DFT results

* CaSnO3 (Pnma, No. 62), sulfur dopant on an oxygen site (SO) (next to 2 Ca and 2 Sn), 1-in-24 replacement: HSE06 lattice constant a 5.662 Å, lattice constant b 8.102 Å, lattice constant c 5.551 Å, mean distance from the doped site to its 4 nearest neighbours 2.496 Å, change in volume per atom 3.257 %
* Fe3Pt4Cu (P4/mmm, No. 123), manganese dopant on an iron site (MnFe) (site 2 of 2), 8.33% Mn doping: PBEsol density of states within about 0.4 eV of the Fermi level 0.830 states/eV per atom, spin polarisation near the Fermi level -17.85 %, net spin moment of the cell 40.21 μB, largest spin moment on one atom 3.146 μB
* powellite (CaMoO4): B3LYP calculated widest gap near the Fermi level 5.152 eV, calculated gap between filled and empty levels 5.152 eV [experimental value: band gap = 4.76 eV (single crystal, optical absorption edge)]
* Cd2SnS2Se (P3m1): PET-OMat-S (machine-learned potential) lowest optical phonon at the zone centre (negative if imaginary) 22.80 cm⁻¹